SrCaBeP2 [Cmc21] was studied in EV93, where its average electron effective mass equals 0.42 m_0.
Measurements on NbSe2 (P-6m2) at ambient pressure find a volume of 21.56 Å³/atom (diffraction). Within r²SCAN+D3(BJ), 1T-NbSe₂ (pressure: 4 GPa) is found to have a volume of 20 Å³ per atom.
CsN₃ (cesium nitride) [R3̄m, rhombohedral] was studied in PET-MAD-S 1.6 (machine-learned potential), where its lowest optical phonon frequency at Γ (imaginary shown as negative) equals 101.0 1/cm.
PtNi₃O₆ (platinum nickel oxide) [R3, rhombohedral] ((0001) in-plane biaxial strain of +3%, no out-of-plane cell relaxation) was studied in MACE-MPA-0 (machine-learned potential), where its lowest optical phonon frequency at Γ (imaginary shown as negative) equals 143.8 1/cm.
NiPtLa₂B₂N₂ [P4̄m2, tetragonal] was studied in SevenNet-0 (machine-learned potential), where its volume equals 14 Å³ per atom.
Within r²SCAN-L, intermetallic ReRh₂ [Immm, orthorhombic] is found to have a density of states within about 0.2 eV of the Fermi energy of 0.922 states/eV per atom and a mean magnitude of the group velocity on the Fermi surface of 4.435 10⁵ m/s.
Within r2SCAN, Ga2Al3P5 [R3m] is found to have a lowest optical phonon frequency at Γ (imaginary shown as negative) of 68.70 1/cm, a lattice thermal conductivity (κ_xx + κ_yy + κ_zz)/3 at 300 K of 48.72 W m⁻¹ K⁻¹, a κ_L (⊥ c, 300 K) of 58.67 W m⁻¹ K⁻¹ and an average lattice thermal conductivity of the isotopically pure crystal at 300 K of 49.93 W m⁻¹ K⁻¹.
Within PET-OMAD-S (machine-learned potential), Hf3Al2B4 [R32] (-0.8% uniaxial strain along [1-100]) is found to have an E(ε) − E(0) of 0.653 meV/atom and a uniaxial stress (tension positive) of -2.165 GPa.